formula; space group; case; theory; remark; cell volume per atom [Å³/atom]; measured
BaScInSi2; Cmmm; -; PET-OMat-S (machine-learned potential); -; 25.1; -
InScO3; R-3c; -; r2SCAN+D3(BJ); -; 12.2; -
orthorhombic In3P2As; Imm2; uniaxial strain ε = +3% along [100]; PET-OMat-S (machine-learned potential); -; 27.8; -
orthorhombic CoNiSn2; Pmm2; uniaxial strain ε = +1.2% along [100]; GGA-PBE; -; 16.8; -
SnSiO4; P21; -; rigid-ion Morse (force field); doubtful: it relaxed to a cell whose proportions differ from the given one's by over 8%; 14.5; -
monoclinic GeHf5N8; Pm; -; optB88-vdW; -; 15.2; -
RuNiAl2; P4/mmm; +1.6% uniaxial strain along [001]; PW91; -; 13.0; -
trigonal ordered WVSe1.5Te2.5; P3m1; -; rev-vdW-DF2; -; 23.3; -
tetragonal NiPtAg2Cu4; P4/mmm; -2.4% equibiaxial strain in (001); PET-OMAD-S (machine-learned potential); -; 12.9; -
rhombohedral PbCdSeTe; R3m; pressurized to 4 GPa; GGA-PBE; -; 27.2; -
orthorhombic TiTaNbN3; Imm2; uniaxial strain ε = +0.5% along [010]; r²SCAN; -; 10.4; -
tetragonal ordered Sr0.5Ca0.5TiO3; I4mm; -; GGA-PBEsol; -; 11.7; -
Ge3N4; P31c; +1.2% uniaxial strain along [0001]; SevenNet-0 (machine-learned potential); -; 12.8; -
rhombohedral Co3GaSnS2; R-3m; -; GGA-PBEsol; -; 14.2; -
monoclinic ordered GaP0.25As0.75; Cm; -; GFN1-xTB (tight binding); -; 23.6; -
trigonal ordered WS0.75Se1.25; P3m1; +2% equibiaxial strain in (0001); PET-MAD-S 1.6+D3(BJ) (machine-learned potential); -; 20.3; -
La2ScTiO6; P4/mmm; -; GGA-PBEsol; -; 12.5; -
RuAs; Pnma; -1% uniaxial strain along [001]; r²SCAN; -; 15.2; -
trigonal SnSi2; P-3m1; -; r²SCAN; -; 24.3; -
orthorhombic Ag3Cu3In2; Pmm2; -; PET-OMat-S (machine-learned potential); doubtful: it relaxed to a cell whose proportions differ from the given one's by over 8%; 18.0; -
monoclinic ordered Ga0.25Sc0.5Al0.25N; P2/m; -; r²SCAN; -; 10.1; -
trigonal Ga4N3As; P3m1; -; LDA; -; 13.5; -
rhombohedral Al7P3As2Sb2; R3m; -3% equibiaxial strain in (0001); WC; -; 22.8; -
monoclinic magnesium titanate; C2/c; -; GGA-PBEsol; -; 11.4; MgTiO3 (R-3): volume = 10.26 Å³/atom (diffraction)
BaCaMn2O6; Fm-3m; -; PET-OMat-S (machine-learned potential); not the ground state; 12.0; -
cubic lanthanum aluminate; -; +0.8% equibiaxial strain in (001); GGA-PBEsol; -; 10.8; unstrained LaAlO3 (Pm-3m): volume = 11.11 Å³/atom (diffraction)
PdCrO2; C2/m; -0.75% biaxial strain in the (010) plane; GGA-PBE; -; 11.3; -
GeTi3O8; Cmmm; -; PET-OMAD-S (machine-learned potential); -; 10.1; -
MnPSe3; R-3; at 4 GPa; rev-vdW-DF2; -; 20.6; -
rhombohedral BiRuO3; R3c; pressurized to 5 GPa; CHGNet 0.3.0 (machine-learned potential); -; 12.3; -
hexagonal Li6CS; P-6m2; +1.5% equibiaxial strain in (0001); AM05; -; 12.6; -
tetragonal WNiAl3; I4mm; pressurized to 10 GPa; GGA-PBE; -; 13.4; -